{"formula": "Ba2AlSb(0 1 0) surface", "sg": "Amm2, orthorhombic", "case": "10.5 Å film", "xc": "PBE+D3", "work function [eV]": 2.83}
{"formula": "TaSnS3Se", "sg": "Pm", "case": "sheet, 2 layers", "xc": "optB88-vdW", "remark": "doubtful", "work function [eV]": 5.74}
{"formula": "zirconium diphosphide(0 1 0) surface", "sg": "Pnma, orthorhombic", "case": "3.5 Å film", "xc": "DFT (LDA)", "work function [eV]": 4.72}
{"formula": "L10 NiFe(1 1 0) surface", "case": "7.0 Å film", "xc": "DFT-PBE", "work function [eV]": 4.37}
{"formula": "RuCoGeSi", "case": "(100) film, about 14 Å thick (on the ordered crystal's own axes), with Sn for the outermost Ge", "xc": "DFT-r2SCAN", "remark": "doubtful", "work function [eV]": 4.24}
{"formula": "VCo2Al(1 1 0) surface", "sg": "Fm-3m, cubic", "case": "8.0 Å film", "xc": "WC", "work function [eV]": 4.60}
{"formula": "Ti2ZnSn(1 1 0) surface", "sg": "Pmmm, orthorhombic", "case": "11.8 Å film", "xc": "DFT-r2SCAN", "work function [eV]": 4.24}
{"formula": "W3Re(0001) surface", "sg": "R-3m, rhombohedral", "case": "4.5 Å film", "xc": "DFT-PBEsol", "work function [eV]": 4.13}
{"formula": "MoSeTe", "sg": "P21/m, monoclinic", "case": "atomically thin sheet, 3 layers", "xc": "PBE+D3(BJ)", "work function [eV]": 4.65}
{"formula": "ZrTiN(0 1 0) surface", "sg": "Cmmm, orthorhombic", "case": "7.7 Å film", "xc": "DFT (LDA)", "work function [eV]": 3.63}
{"formula": "L10 NiCu(1 1 0) surface", "case": "10.3 Å film", "xc": "DFT-r2SCAN", "work function [eV]": 4.88}
{"formula": "orthorhombic nickel germanide(1 0 0) surface", "case": "5.4 Å film", "xc": "DFT-PBE", "work function [eV]": 4.48}
{"formula": "ScTaFe(1 1 0) surface", "sg": "Fmmm, orthorhombic", "case": "4.5 Å film", "xc": "DFT-PBEsol", "remark": "doubtful", "work function [eV]": 3.75}
{"formula": "palladium(1 1 1) surface", "sg": "Fm-3m, cubic", "case": "13.4 Å film", "xc": "DFT-PBE", "work function [eV]": 5.10, "experiment": "work function = 5.55 eV ((111) face)"}
{"formula": "NbAs2", "sg": "C2/m", "case": "(100) surface, 4.1 Å film", "xc": "DFT-PBEsol", "work function [eV]": 5.08}
{"formula": "NiAl5(0 0 1) surface", "sg": "P2/m, monoclinic", "case": "6.5 Å film", "xc": "DFT-PBEsol", "work function [eV]": 4.15}
{"formula": "PtPdSi2(0 1 0) surface", "sg": "P21/m, monoclinic", "case": "7.1 Å film", "xc": "DFT-PBE", "work function [eV]": 4.78}
{"formula": "CoFe(0 1 0) surface", "sg": "Cmme, orthorhombic", "case": "7.9 Å film", "xc": "DFT-PBEsol", "work function [eV]": 4.99}
{"formula": "B19 MoIr", "sg": "Pmma", "case": "(001) surface, 9.6 Å film", "xc": "DFT-PBEsol", "work function [eV]": 5.16}
{"formula": "TaMoSe4", "case": "sheet", "xc": "DFT-PBE", "work function [eV]": 5.40}
{"formula": "CoAg(11-20) surface", "sg": "R-3m, rhombohedral", "case": "9.5 Å film", "xc": "DFT-PBE", "work function [eV]": 4.21}
{"formula": "WC-type niobium nitride(11-20) surface", "sg": "P-6m2, hexagonal", "case": "10.3 Å film", "xc": "optB88-vdW", "work function [eV]": 4.41, "experiment": "NbN (phase not stated): work function = 3.92 eV"}
{"formula": "MnP-type platinum monogermanide(0 0 1) surface", "sg": "Pnma, orthorhombic", "case": "15.2 Å film", "xc": "optB88-vdW", "work function [eV]": 4.79}
{"formula": "2H-tantalum disulfide", "case": "atomically thin sheet, 5 layers", "xc": "DFT (LDA)", "work function [eV]": 6.20, "experiment": "TaS2 (P63/mmc): work function = 5.6 eV"}
{"formula": "WMoGe2Si2", "sg": "Cmmm", "case": "(010) surface, 16.2 Å film", "xc": "BLYP", "work function [eV]": 4.00}
{"formula": "FeCo2", "case": "(0001)-oriented film, about 12 Å thick ({111} on the underlying cubic axes), with Pt for the outermost Co", "xc": "DFT (LDA)", "work function [eV]": 5.42}
{"formula": "delta′-Ti2N", "sg": "I41/amd", "case": "(001) surface, 6.7 Å film", "xc": "DFT-PBE", "work function [eV]": 3.53}
{"formula": "Co3Al4(0 0 1) surface", "sg": "C2/m, monoclinic", "case": "13.5 Å film", "xc": "DFT-PBEsol", "work function [eV]": 4.33}
{"formula": "iridium monosilicide(0 0 1) surface", "sg": "P213, cubic", "case": "7.1 Å film", "xc": "DFT-r2SCAN", "work function [eV]": 4.74, "experiment": "IrSi (Pnma): work function = 5.08 eV (photoemission in UHV)"}
{"formula": "NbSSe", "sg": "P-3m1, trigonal", "case": "atomically thin sheet, 2 layers", "xc": "PBE+D3(BJ)", "work function [eV]": 5.60}
{"formula": "B2 ScAl(1 1 0) surface", "case": "7.1 Å film", "xc": "DFT-r2SCAN", "work function [eV]": 4.02}
{"formula": "NiCu3", "sg": "Pmmm", "case": "(110) surface, 8.3 Å film", "xc": "DFT-PBE", "work function [eV]": 4.89}